Computed values

crystal & symmetry & case & theory & remark & result & observed \\
\hline
ordered Na0.5Li0.5VSe1.5S0.5 & C2/m & -1.5% biaxial strain in the (001) plane & DFT (r2SCAN) & - & me* 0.91 m0 & - \\
Bi2FeO6 & Pnnm & at 20 GPa & DFT-PBEsol & doubtful & average volume per atom 11 Å³ per atom & - \\
NiV5Ge4 & Pm & - & DFT (r2SCAN) & - & N(E) within ~0.2 eV of EF 0.633 states/eV per atom & - \\
beta-stannous selenide & - & - & hybrid DFT (HSE06) & - & calculated Eg^dir 0.702 eV; mh* (harmonic average over directions) 0.100 m0 & SnSe (orthorhombic layered Pmcn, Pnma): smallest direct gap 1.05 eV (300 K, polarised white-light reflection/transmission); SnSe (orthorhombic, distorted NaCl, Pnma): hole mass 0.15 m_e \\
BaSbO3 & C2/m & - & DFT (r2SCAN) & doubtful & me* 0.27 m0 & - \\
Mo8Cu & I4/mmm & on the lattice of TiMo8 & DFT-PBEsol & - & bulk modulus 236 GPa & - \\
KNaZn3O4 & Cm & +2.25% biaxial strain in the (001) plane & optB88-vdW & - & calculated energy band gap 1.3 eV & - \\
LaPtIn4Ga2 & P4/mmm & - & DFT (r2SCAN) & - & N(E) within ~0.2 eV of EF 0.274 states/eV per atom & - \\
Cd2PbSeTe2 & I4/mmm & - & DFT (r2SCAN) & - & mass per unit volume 7.447 g/cm³; avg. NN distance rNN 2.989 Å; cell parameter a 4.318 Å; lattice parameter c 18.32 Å; average distance from the Cd site to its 6 nearest neighbors 3.042 Å & - \\
W4Nb2TaNi & C2/m & -3% biaxial strain in the (001) plane, other dimensions held & DFT (r2SCAN) & - & N(E) within ~0.2 eV of EF 0.714 states/eV per atom; strain energy 55.59 meV per atom; average in-plane stress (σxx + σyy)/2 (tensile > 0) -19.54 GPa & - \\
SrZrSb2 & R-3m & - & hybrid DFT (HSE06) & - & N(E) within ~0.2 eV of EF 0.149 states/eV per atom & - \\
Sr2AsCl & R-3m & - & DFT-PBEsol & doubtful & mean clamped-ion dielectric constant 5.985; directionally averaged long-wavelength refractive index 2.446 & - \\